Computed values

DFT-PBEsol run on Heusler VMn2Al (remark: doubtful) finished: cell volume per atom = 11.8 A^3/atom
DFT-r2SCAN run on gallium antimonide (GaSb) finished: cell volume per atom = 28.8 A^3/atom
DFT-PBEsol run on CaIn2 intermetallic (space group P63/mmc) finished: cell volume per atom = 26.2 A^3/atom
GFN1-xTB (tight binding) run on zinc-blende AlP (space group F-43m) finished: cell volume per atom = 21.5 A^3/atom
DFT-PBE run on ordered InSb0.5As0.5 (space group I-42d) finished: cell volume per atom = 25.9 A^3/atom
DFT-PBEsol run on strontium calcium germanide (SrCaGe) (space group Pnma) finished: cell volume per atom = 29.8 A^3/atom [experiment: volume 30.77 Å³/atom (diffraction)]
DFT-PBEsol run on magnesium mercury zinc telluride (MgHgZnTe3) (space group P3m1) finished: cell volume per atom = 31.9 A^3/atom
DFT (LDA) run on SnZnSe2 (space group R3m) finished: cell volume per atom = 25.3 A^3/atom